Computed values

Experiment gives LiN3 (C2/m) a = 5.627, b = 3.319, c = 4.979 Å (on the paper's own axes). HSEsol predicts that LiN3 (C2/m) has a unit-cell parameter a of 5.490 Å, a lattice parameter b of 3.283 Å, a length of lattice vector c of 4.803 Å and a β angle of 104.88 degrees. an optimally tuned hybrid with spin-orbit coupling gives monoclinic KZn4B3O9 (No. 13) (on the r2SCAN structure) a calculated minimum direct energy gap of 6.64 eV. When MgCO3 (R-3c) is measured, the formation enthalpy is -1112 kJ/mol, or -2.305 eV/atom (298.15 K, aqueous solubility measurements). r2SCAN+D4 predicts that magnesite (MgCO3) has a ΔE_f of -2.3 eV per atom. PBE+D3 gives ilmenite NaBiO3 (R-3) a calculated minimum direct energy gap of 1.36 eV. BLYP predicts that ErPdBi (F-43m) has an atomic volume of 26 A^3/atom. Experimentally, MgCa2Si2O7 (P-421m) has a bulk modulus of 99 GPa (powder, synchrotron X-ray diffraction below about 1.7 GPa). HSEsol gives åkermanite (MgCa2Si2O7) a bulk modulus B of 98 GPa. Experiment gives Tl (P63/mmc) a C33 of 52.8 GPa (hexagonal, single crystal, 298 K, adiabatic), a C44 of 7.3 GPa (hexagonal, single crystal, 298 K, adiabatic) and a C66 of 2.7 GPa (hcp, 300 K). vdW-DF3-opt2 predicts that hcp Tl has a single-crystal elastic constant C33 of 54.1 GPa, a single-crystal elastic constant C44 of 8.0 GPa and a single-crystal elastic constant C66 of 4.1 GPa. Experiment gives Co2MnSi (Fm-3m) a = 5.62 Å (diffraction). rVV10 gives Heusler Co2MnSi (Fm-3m) a unit-cell parameter a of 5.648 Å. PBE+D3 gives B2 AlSc (No. 221) a ΔE_f of -0.5 eV per atom. DD-RSH-CAM with r2SCAN's spin-orbit coupling gives K4Nb2S11 (Pca21) (on the r2SCAN+rVV10 structure) a calculated band gap of 3.1 eV. When TaC (Fm-3m) is measured, the formation enthalpy is -143.6 kJ/mol, or -0.7442 eV/atom (298 K). r2SCAN+D3 predicts that B1 TaC has a ΔE_f of -0.7 eV per atom. Measurements on CdIn2S4 (Fd-3m) find a smallest direct gap of 2.5 eV (300 K, reflectivity). evGW0 predicts that CdIn2S4 (Fd-3m) (on the r2SCAN structure) has a calculated minimum direct energy gap of 2.66 eV.